{"formula": "Co2 Ir1 Mo4 Rh1", "sg": "P4/mmm", "xc": "mBEEF", "mean density of states in a window of roughly ±0.2 eV centred on E_F [states/eV per atom]": 0.507}
{"formula": "Al2 Li2 S3 Se1", "sg": "Amm2", "case": "ordered P1 structure with 50% unlike-atom pairs", "xc": "SOGGA11-X", "remark": "doubtful: it includes the strain energy of another functional's geometry", "energy per atom referenced to the C2 atomic arrangement [meV per atom]": 135.8}
{"formula": "Li2TiF6", "sg": "P42/mnm", "case": "at 6 GPa", "xc": "HSE06", "computed smallest direct gap [eV]": 6.793}
{"formula": "Pt2 Se10 Sn2 Ta1", "sg": "C2/m", "xc": "SCAN+rVV10", "mean density of states in a window of roughly ±0.4 eV centred on E_F [states/eV per atom]": 0.299}
{"formula": "Al1 Co2 Sb1 Ta2", "sg": "I-42d", "xc": "SevenNet-0 (machine-learned potential)", "elastic stiffness c44 [GPa]": 38.97, "isotropic Poisson ratio (VRH)": 0.387, "aggregate compressional wave velocity V_P [km s⁻¹]": 4.673, "v_t (polycrystal) [km s⁻¹]": 2.010, "Debye temperature Θ_D from the average sound velocity [K]": 264.0}
{"formula": "Al1 Ca1 Ga2 Mg1", "sg": "I-4m2", "xc": "PBEsol", "remark": "without LO-TO splitting", "highest optical phonon frequency at Γ [cm-1]": 291}
{"formula": "Co1 Ge1 Sn2 Sr1", "sg": "I4mm", "xc": "PET-OMat-S (machine-learned potential)", "atomic volume [Å³ per atom]": 23}
{"formula": "Cu2 Eu1 Si2", "sg": "I4/mmm", "case": "under 4 GPa", "xc": "PBEsol", "computed band-gap energy [eV]": 0.0}
{"formula": "PtW2Te3Se3", "sg": "R3", "xc": "TM", "mean density of states in a window of roughly ±0.2 eV centred on E_F [states/eV per atom]": 0.715}
{"formula": "Ag3 C6 Cd1 K1 N6", "sg": "P312", "xc": "MS1", "m_h* (harmonic average over directions) [m₀]": 1.083}
{"formula": "Ag1 Au1 K2 P2 Rb2", "sg": "Pm", "case": "+1.5% isotropic strain within the (010) plane", "xc": "r2SCAN", "atomic volume [Å³ per atom]": 30}
{"formula": "Na2 Se1 Sn1 Te1", "sg": "P2₁/m", "xc": "BLYP", "m_e* [m₀]": 0.29}
{"formula": "Ir1 O1 Pb6", "sg": "P-31m", "xc": "LDA", "mean density of states in a window of roughly ±0.2 eV centred on E_F [states/eV per atom]": 0.640}
{"formula": "In1 Re5", "sg": "Cmmm", "xc": "r2SCAN", "mean density of states in a window of roughly ±0.2 eV centred on E_F [states/eV per atom]": 0.938, "Voigt–Reuss–Hill shear modulus [GPa]": 82.20, "E_Hill [GPa]": 225.5, "isotropic Poisson ratio (VRH)": 0.372, "aggregate compressional wave velocity V_P [km s⁻¹]": 4.645, "v_t (polycrystal) [km s⁻¹]": 2.099}
{"formula": "Mn23 Si6", "sg": "Fm-3m", "case": "under 1.5 GPa", "xc": "PBEsol", "elastic stiffness c44 [GPa]": 120.3, "largest on-site spin moment [μB]": 3.313, "isotropic Poisson ratio (VRH)": 0.291, "aggregate compressional wave velocity V_P [km s⁻¹]": 6.792, "v_t (polycrystal) [km s⁻¹]": 3.690, "Debye temperature Θ_D from the average sound velocity [K]": 545.9}
{"formula": "Cu1 La1 S3 Sr1", "sg": "Cmcm", "case": "-1.6% uniaxial strain parallel to [010]", "xc": "HSE06", "computed band-gap energy [eV]": 2.3, "expt.": "unstrained Cu1 La1 S3 Sr1 (alloy, Pnma): band gap = 1.86 eV (diffuse reflectance)"}
{"formula": "NaSrGeNbO6", "sg": "F-43m", "xc": "BEEF-vdW", "E_f [eV atom⁻¹]": -2.4}
{"formula": "C1 Ge3 Sn4", "sg": "P3m1", "case": "sheared by +1.8% between the [0001] and [1-100] axes", "xc": "HSE06", "remark": "doubtful", "mean density of states in a window of roughly ±0.2 eV centred on E_F [states/eV per atom]": 0.094}
{"formula": "Sr₂YRuO₆ (strontium yttrium ruthenate)", "sg": "C2/m", "xc": "PBEsol", "total magnetic moment per atom [μB per atom]": 0.3}
{"formula": "Al6 Fe1 Ga2", "sg": "P-62m", "case": "parallel (FM) spin order", "xc": "r2SCAN", "mean density of states in a window of roughly ±0.4 eV centred on E_F [states/eV per atom]": 0.290, "spin polarization near the Fermi level [%]": 3.58, "largest on-site spin moment [μB]": 0.880}
{"formula": "VPt2Se3Te3", "sg": "P3m1", "xc": "rev-vdW-DF2", "total magnetic moment per atom [μB per atom]": 0.2}
{"formula": "B4 Ni2 Ta1", "sg": "Immm", "case": "under 1.5 GPa", "xc": "PBEsol+DMFT", "largest local d moment surviving at long times in the paramagnet [μB]": 0.065, "largest equal-time local magnetic moment of any d shell [μB]": 1.057, "effective mass enhancement": 1.177}
{"formula": "Mg3 S2 Te1", "sg": "P-3m1", "case": "-3% uniaxial strain parallel to [11-20]", "xc": "PBE0", "computed smallest direct gap [eV]": 2.253}
{"formula": "Pd3Au3In2", "sg": "Pmmm", "xc": "LDA", "remark": "doubtful: the k-mesh, or the interpolation on it, may be too coarse", "mean density of states in a window of roughly ±0.2 eV centred on E_F [states/eV per atom]": 0.380}
{"formula": "Pb1 V1", "sg": "P2₁3", "xc": "r2SCAN", "atomic volume [Å³ per atom]": 19}
{"formula": "Ge2 Ni2 U1", "sg": "I4/mmm", "case": "+2% isotropic strain within the (100) plane", "xc": "PBEsol", "total magnetic moment per atom [μB per atom]": 0.0}
{"formula": "Nb1 Re2 S4 Se2", "sg": "P3m1", "xc": "rev-vdW-DF2", "E_f [eV atom⁻¹]": -0.5}
{"formula": "Cu6 Rh1", "sg": "Fmmm", "xc": "PBEsol", "mean density of states in a window of roughly ±0.2 eV centred on E_F [states/eV per atom]": 0.514}
{"formula": "U₃O₈ (triuranium octoxide)", "sg": "P-31m", "case": "sheared by +5.4% between the [1-100] and [11-20] axes", "xc": "HSE06", "remark": "doubtful", "computed band-gap energy [eV]": 0.6, "expt.": "U3O8 (Amm2): band gap = 1.89 eV (film, UV-vis spectroscopy)"}
{"formula": "Ba1 Bi4 O12 Sr1", "sg": "C2/m", "case": "-0.8% isotropic strain within the (001) plane", "xc": "HSE06", "computed band-gap energy [eV]": 2.7}
{"formula": "Br1 I1 Na2", "sg": "R-3m", "case": "ordered P2/m structure with 50% unlike-atom pairs", "xc": "HSE06", "cell length a [Å]": 4.407, "unit-cell edge length c [Å]": 21.59, "density [g cm⁻³]": 3.469, "mean distance to the closest neighbouring atom [Å]": 3.080}
{"formula": "Bi4 S3 Sc4 Se8 Te1", "sg": "Pm", "xc": "r²SCAN+D3(BJ)", "m_h* (harmonic average over directions) [m₀]": 0.530}